Computed values

crystal; symmetry; case; functional; remark; result; lab value
NaSnN; P63mc; Sb substituting for Sn, 25% Sb; HSE06; -; "calculated max. energy gap near EF 0.853 eV; calculated energy gap between occupied and unoccupied states 0.000 eV"; -
Cd8Zn4Se5S3Te4; #1; -; revPBE+D3(BJ); doubtful: it includes the strain energy of another functional's geometry; E_f -0.5 eV per atom; -
Cs2HgTeS; Pmc21; -; PBE+D3(BJ); doubtful: it includes the strain energy of another functional's geometry; energy relative to the composition-weighted average of Cs2HgS2 and Cs2HgTe2 in their Pbam forms 12.66 meV per atom; -
InGa5As3Sb3; P3m1; Ge substituting for Sb (site 2 of 3), 1 in 9; LDA; doubtful; substitutional energy 0.3 eV; -
stishovite (silica); #136; (001) surface, thickness t = 5.4 Å; PW91; -; calculated band-gap energy 4.3 eV; bulk SiO2 (P42/mnm): optical gap = 8.75 eV (single crystal, 290 K, optical absorption threshold)
Ga2Al2N2AsP; #3; P-site Sb, on 1 of 4 sublattice sites; PBEsol; doubtful; electronic DOS in a window of about ±0.4 eV centered on the Fermi energy 0.116 states/eV per atom; -
Hg2ZnTeS2; #44; -; PBE; -; "G_Hill 18.04 GPa; Hill-averaged Young's modulus 48.04 GPa; highest phonon frequency at q = 0 for the cell used in the calculation 276.3 cm-1; energy relative to the composition-weighted average of Hg2ZnTe3 and Hg2ZnS3 in their Imm2 forms 21.57 meV per atom; ν (Hill average) 0.332; longitudinal wave speed cL in a polycrystal 3.289 km/s"; -
Fe3Co2Ni3; P-4m2; Zn substituting for Ni (site 1 of 3), 16.7% Zn; PBE; -; "electronic DOS in a window of about ±0.4 eV centered on the Fermi energy 0.885 states/eV per atom; spin polarization near the Fermi level -47.75 %; net magnetic moment of the simulation cell (spin only) 24.67 μ_B; largest single-site spin moment (m_max) 2.626 μ_B"; -
intermetallic V3Mn3Sn2; #187; -; PBEsol; -; "electronic DOS in a window of about ±0.4 eV centered on the Fermi energy 0.901 states/eV per atom; spin polarization near the Fermi level 8.21 %; largest single-site spin moment (m_max) 1.523 μ_B"; -
ordered Hg0.4Zn0.6S0.8Se0.2; #44; (010) surface, thickness t = 4.0 Å; LDA; -; electron affinity (EA) 3.8 eV; -
ordered In0.5Ga0.5Se; -; ultrathin sheet; HSE06@PBE; doubtful; valence band maximum below the vacuum level 6.3 eV; -
wolframite-type manganese molybdate; -; Mn-site Ga, on 1 of 4 sublattice sites; vdW-DF-C09; "not the ground state; doubtful: it includes the strain energy of another functional's geometry"; substitutional energy -0.1 eV; -